DFT results

PET-OMat-S (machine-learned potential) gives AgPt4Eu (F-43m) (remark: not the ground state) a volume of 18.6 Å³ per atom. hybrid DFT (HSE06) predicts that TlHgN3O6 (R3) has a volume of 15.3 Å³ per atom. SCAN gives AgAuSn (F-43m) a volume of 21.8 Å³ per atom. hybrid DFT (HSE06) predicts that ZnPtCu3 (C2/c) has a volume of 13.1 Å³ per atom. r²SCAN+D3(BJ) predicts that CH3N3O2Se (P-1) (biaxially strained by +1.6% in the (010) plane) has a volume of 11.8 Å³ per atom. hybrid DFT (HSE06) predicts that RuNiAl3 (P3m1) has a volume of 14.5 Å³ per atom. DFT (PBEsol) gives FeAl (Pm-3m) (-2% uniaxial strain along [110]) a volume of 11.4 Å³ per atom. Experiment gives unstrained FeAl (Pm-3m) a volume of 12.32 Å³/atom (diffraction). DFT (r2SCAN) gives Gd3Te2F4 (I4/mmm) a volume of 19.6 Å³ per atom. WC predicts that δ′-Ti2N (I41/amd) (+2.4% uniaxial strain along [001]) has a volume of 12.6 Å³ per atom. Measurements on unstrained Ti2N (I41/amd) find a volume of 12.58 Å³/atom (diffraction). DFT (PBEsol) gives ZnMnF4 (Pnc2) (remark: not the ground state) a volume of 12.1 Å³ per atom. AM05+SOC predicts that CsCl-type AlNi has a volume of 11.7 Å³ per atom. When it is measured, the volume is 11.96 Å³/atom (diffraction). DFT (PBEsol) gives HfLiNaTeO6 (R3) a volume of 12.4 Å³ per atom. DFT (PBEsol) predicts that PbInCo2Ir2Hf2 (P-4m2) has a volume of 16.2 Å³ per atom. DFT (r2SCAN) predicts that GaMnNO (Pca21) (remark: not the ground state) has a volume of 12.4 Å³ per atom. DFT (r2SCAN) predicts that stannite SnCdCu2S4 (uniaxially strained by -0.5% along [100]) has a volume of 21.2 Å³ per atom. DFT (r2SCAN) predicts that AuCsTe (Cmcm) has a volume of 43.3 Å³ per atom. In the lab, AuCsTe (Pmma) shows a volume of 39.55 Å³/atom (diffraction). rev-vdW-DF2 predicts that Mo2WSe6 (P-6m2) (biaxially strained by +3% in the (0001) plane) has a volume of 22.2 Å³ per atom. DFT (PBEsol) gives Au7PdCu (P-31m) a volume of 16.1 Å³ per atom. DFT (PBEsol) gives SiSe2 (P21/c) (uniaxially strained by -2% along [010]) a volume of 25.3 Å³ per atom. Experimentally, unstrained SiSe2 (Ibam) has a volume of 28.25 Å³/atom (diffraction). DFT (PBEsol) predicts that AlCuPtSc (F-43m) has a volume of 15.1 Å³ per atom. HSEsol predicts that CoTaSc2 (Imm2) (biaxially strained by +1% in the (010) plane) has a volume of 17.9 Å³ per atom. GFN1-xTB (tight binding) predicts that Nb3ZrSe8 (R-3m) (biaxially strained by +2.4% in the (0001) plane) (remark: doubtful: it relaxed to a cell whose proportions differ from the given one's by over 8%) has a volume of 20.0 Å³ per atom. PET-OMat-S (machine-learned potential) predicts that AgNiCoSb4 (C2/m) (biaxially strained by +0.5% in the (010) plane) has a volume of 21.1 Å³ per atom. PET-MAD-S 1.6+D3(BJ) (machine-learned potential) predicts that CI4 (I-42m) has a volume of 36.6 Å³ per atom.